According to MACE-MPA-0 (machine-learned potential), CuSn4 in #68 (-1.5% isotropic strain within the (010) plane) has a volume of 24 Å³ per atom.

At the PW91 level, fluorite-type PtGa2 in Fm-3m shows a volume of 18 Å³ per atom. When it is measured, the volume is 17.21 Å³/atom (diffraction).

According to DFT (PBEsol), Ag2In3 in C2/m (at 0.5 GPa) has a volume of 21 Å³ per atom.

At the DFT (PBEsol) level, ordered Cd0.5Zn0.5SiO3 in #146 shows a volume of 10 Å³ per atom.

According to MACE-MPA-0 (machine-learned potential), Cr3Si-type Mo3Sn has a volume of 17 Å³ per atom.

At the DFT (PBEsol) level, SrZrPd2Sb2 in #160 shows a volume of 24 Å³ per atom.

At the MACE-MPA-0 (machine-learned potential) level, YNi2B2C (yttrium nickel borocarbide) in #139 (+3% isotropic strain within the (110) plane) shows a volume of 11 Å³ per atom.

At the DFT (r2SCAN) level, K2TeI6 (potassium hexaiodotellurate) in #225 shows a volume of 44 Å³ per atom.

At the DFT (PBEsol) level, Bi2O3 (bismuth oxide) in #43 (+1% isotropic strain within the (010) plane) shows a volume of 17 Å³ per atom. Experimentally, unstrained Bi2O3 (P-421c) has a volume of 16.91 Å³/atom (diffraction).

At the MS2 level, ordered Sn0.25Ge0.5Si0.25O2 in #12 (-1% isotropic strain within the (001) plane) shows a volume of 10 Å³ per atom.

According to GFN1-xTB (tight binding), ordered Si0.625Ge0.375 in #215 (-2.4% isotropic strain within the (111) plane) has a volume of 22 Å³ per atom.

According to DFT (PBEsol), HfTiCN in #160 has a volume of 11 Å³ per atom.

At the LAK level, Ge2Si in #12 shows a volume of 23 Å³ per atom.

At the DFT (PBEsol) level, 4H-zinc selenide in #186 shows a volume of 22 Å³ per atom. As measured, ZnSe (F-43m) has a volume of 22.55 Å³/atom (diffraction).

According to DFT (PBEsol), Re2AgGa in P4/mmm (at 2 GPa) has a volume of 15 Å³ per atom.

At the r2SCAN+rVV10 level, Mg2SSe in P-4m2 (+2% biaxial strain in the (001) plane) shows a volume of 24 Å³ per atom.

At the DFT (LDA) level, MgGaAlSe4 in #82 (at 2 GPa) shows a volume of 23 Å³ per atom.

At the DFT (PBEsol) level, YGaN2 in #166 shows a volume of 12 Å³ per atom.

According to PET-OMat-S+D3(BJ) (machine-learned potential), t-zirconia has a volume of 11 Å³ per atom. Experimentally, ZrO2 (P42/nmc) has a volume of 11.13 Å³/atom (diffraction).

At the MACE-MPA-0 (machine-learned potential) level, GeSn8C in #44 shows a volume of 29 Å³ per atom.

According to DFT (PBEsol), Pb3Zr2TiO9 in #6 (-0.8% isotropic strain within the (010) plane) has a volume of 14 Å³ per atom.

At the Stillinger-Weber (force field) level, ordered ZnS0.5Se0.5 in #8 shows a volume of 21 Å³ per atom.

According to PET-OMat-S (machine-learned potential), Fe2TiO5 (ferric titanate) in #36 (uniaxial strain ∥ [100]: +3%) has a volume of 12 Å³ per atom. In the lab, unstrained Fe2TiO5 (C2/c) shows a volume of 10.43 Å³/atom (diffraction).

According to DFT (PBE), ordered Ba0.5Sr0.5Hf0.5Ti0.5O3 in #25 has a volume of 14 Å³ per atom.